Simulation summary

Compound; Theory; Resistivity at 300 K [μΩ cm]; observed
hcp lutetium; DFT-r2SCAN; 50.5; resistivity = 58.2 μΩ cm (polycrystal, 295 K, handbook value)